DFT-r2SCAN predicts that Zr8O2N (P-3m1) has a volume of 19 Å³/atom. DFT-r2SCAN predicts that La31Sb (Pm-3m) has a volume of 36 Å³/atom. HSEsol gives Mg₈NSb₁₅Sn₈ (C2) a volume of 32 Å³/atom. DFT-r2SCAN predicts that Cu₅SnY (Pnma) has a volume of 15 Å³/atom. DFT-r2SCAN predicts that G-phase Mg₆Ni₁₆Si₇ has a volume of 12 Å³/atom. When WO3 (P21/c) is measured, the volume is 13.22 Å³/atom (diffraction). DFT-HSE06 gives WO3 (Pnma) a volume of 14 Å³/atom. DFT-HSE06 gives As₄Be₈P₁₂Si₇Zr (P1) a volume of 18 Å³/atom. DFT-r2SCAN predicts that Cu₂MgS₂SiTe₂ (C2) has a volume of 23 Å³/atom. r²SCAN+U predicts that Cr₈InO₄₈Sc₇Te₈ (P-1) has a volume of 11 Å³/atom. DFT-r2SCAN gives Ba5Al2Si2 (Immm) (no spin) a volume of 38 Å³/atom. DFT-r2SCAN gives Ge₆Ir₇Zr₄ (Im-3m) a volume of 16 Å³/atom. DFT-r2SCAN predicts that MnFe14Co (Cmmm) has a volume of 12 Å³/atom. r²SCAN+rVV10 gives Ag₂AsKSe₄ (I-42m) a volume of 26 Å³/atom. DFT-r2SCAN predicts that L12 Al₃Y has a volume of 19 Å³/atom. DFT-r2SCAN gives PdInSb (F-43m) a volume of 23 Å³/atom. Experimentally, Sn (I4/mmm) has a volume of 29.51 Å³/atom (diffraction). DFT-r2SCAN predicts that body-centered tetragonal Sn (I4/mmm) has a volume of 27 Å³/atom. DFT-r2SCAN predicts that Mn2Fe3Al4 (C2/m) has a volume of 13 Å³/atom. r²SCAN+rVV10 predicts that NbTe₄Zr (C2/m) has a volume of 29 Å³/atom. DFT-r2SCAN predicts that Cu₆Ge (R-3m) has a volume of 12 Å³/atom. DFT-r2SCAN predicts that CdSc2O4 (Fd-3m) has a volume of 13 Å³/atom. DFT-r2SCAN gives CuCo4GaO8 (F-43m) a volume of 9 Å³/atom. As measured, Bi2O7Pt2 (Fd-3m) has a volume of 12.68 Å³/atom (diffraction). DFT-r2SCAN gives Bi₂O₇Pt₂ pyrochlore a volume of 13 Å³/atom. r²SCAN+rVV10 gives stannite CdCu₂SiTe₄ a volume of 28 Å³/atom. r²SCAN+rVV10 gives LaPtSn₂ (Immm) a volume of 25 Å³/atom.